Simulation summary

| Compound | Symmetry | Functional | Lattice constant a [angstrom] | Lattice parameter b [angstrom] | Unit-cell parameter c [angstrom] | measured |
|---|---|---|---|---|---|---|
| Fe2SiO4 | Pnma | r²SCANh | 10.422 | 6.058 | 4.810 | a = 4.821, b = 10.479, c = 6.091 Å (olivine, 300 K, Pbnm setting, neutron powder diffraction, on the paper's own axes) |